Within r²SCAN, intermetallic Hf2AlGa5 (Cmmm, no. 65) is found to have a theoretical density of 9.100 g/cm^3, an average nearest-neighbor distance ⟨dNN⟩ of 2.729 angstrom, a lattice parameter a of 5.491 angstrom, a cell length b of 8.894 angstrom, a unit cell dimension c of 5.475 angstrom and an average distance from Ga to its 12 nearest neighbors of 2.881 angstrom.
intermetallic Mn6Fe2Co (Immm, no. 71) was studied in GGA-PBEsol, where its theoretical density equals 8.665 g/cm^3, its average nearest-neighbor distance ⟨dNN⟩ equals 2.386 angstrom, its lattice parameter a equals 2.757 angstrom, its cell length b equals 8.293 angstrom, its unit cell dimension c equals 8.387 angstrom and its average distance from Fe to its 8 nearest neighbors equals 2.414 angstrom.
intermetallic Ir6Pt4NiPd (P-1, no. 2) was studied in r²SCAN, where its theoretical density equals 20.26 g/cm^3, its average nearest-neighbor distance ⟨dNN⟩ equals 2.675 angstrom, its lattice parameter a equals 5.467 angstrom, its cell length b equals 6.092 angstrom, its unit cell dimension c equals 6.096 angstrom and its average distance from Ni to its 12 nearest neighbors equals 2.711 angstrom.
Within r²SCAN, the vanadium sulfide V5S4 (I4/m, no. 87) is found to have a theoretical density of 5.034 g/cm^3, an average nearest-neighbor distance ⟨dNN⟩ of 2.339 angstrom, a lattice parameter a of 8.930 angstrom, a unit cell dimension c of 3.168 angstrom and an average distance from S to its 6 nearest neighbors of 2.395 angstrom. Experiment gives it a = 8.988, c = 3.224 Å (diffraction).
Hf2Ti4SiGeO16 (Immm, no. 71) was studied in r²SCAN, where its theoretical density equals 5.999 g/cm^3, its average nearest-neighbor distance ⟨dNN⟩ equals 1.906 angstrom, its lattice parameter a equals 6.425 angstrom, its cell length b equals 6.513 angstrom, its unit cell dimension c equals 11.97 angstrom and its average distance from Ge to its 6 nearest neighbors equals 1.903 angstrom.
Within GGA-PBEsol, intermetallic Ti3Ni5 (Amm2, no. 38) is found to have a theoretical density of 7.466 g/cm^3, an average nearest-neighbor distance ⟨dNN⟩ of 2.447 angstrom, a lattice parameter a of 4.207 angstrom, a cell length b of 5.251 angstrom, a unit cell dimension c of 8.800 angstrom and an average distance from Ti to its 12 nearest neighbors of 2.601 angstrom.
Within r²SCAN, Ru8Si3Ge9 (P1, no. 1) is found to have a theoretical density of 8.630 g/cm^3, an average nearest-neighbor distance ⟨dNN⟩ of 2.386 angstrom, a lattice parameter a of 5.693 angstrom, a cell length b of 5.712 angstrom, a unit cell dimension c of 9.152 angstrom and an average distance from Ge to its 2 nearest neighbors of 2.413 angstrom.
Within r²SCAN, AlGa3S4Se2 (Cm, no. 8) is found to have a theoretical density of 3.501 g/cm^3, an average nearest-neighbor distance ⟨dNN⟩ of 2.297 angstrom, a lattice parameter a of 12.49 angstrom, a cell length b of 6.900 angstrom, a unit cell dimension c of 6.870 angstrom and a conventional unit cell angle β of 123.2 °.
Within r²SCAN, Bi2Sb2SeTe5 (Imm2, no. 44) is found to have a theoretical density of 7.073 g/cm^3, an average nearest-neighbor distance ⟨dNN⟩ of 3.031 angstrom, a lattice parameter a of 4.329 angstrom, a cell length b of 6.381 angstrom, a unit cell dimension c of 23.43 angstrom and an average distance from Sb to its 6 nearest neighbors of 3.176 angstrom.
Within r²SCAN, intermetallic Hf3TiZn (Cmcm, no. 63) is found to have a theoretical density of 10.94 g/cm^3, an average nearest-neighbor distance ⟨dNN⟩ of 2.925 angstrom, a lattice parameter a of 4.434 angstrom, a cell length b of 19.81 angstrom, a unit cell dimension c of 4.483 angstrom and an average distance from Ti to its 12 nearest neighbors of 3.101 angstrom.
Ca2ScSbO6 (Fm-3m, no. 225) was studied in HSE, where its theoretical density equals 4.486 g/cm^3, its average nearest-neighbor distance ⟨dNN⟩ equals 2.132 angstrom, its lattice parameter a equals 7.978 angstrom and its average distance from Ca to its 12 nearest neighbors equals 2.821 angstrom.
Within r²SCAN, BaGeAsP (I2_12_12_1, no. 24) is found to have a theoretical density of 4.816 g/cm^3, an average nearest-neighbor distance ⟨dNN⟩ of 2.598 angstrom, a lattice parameter a of 7.291 angstrom, a cell length b of 7.391 angstrom, a unit cell dimension c of 8.084 angstrom and an average distance from P to its 2 nearest neighbors of 2.346 angstrom.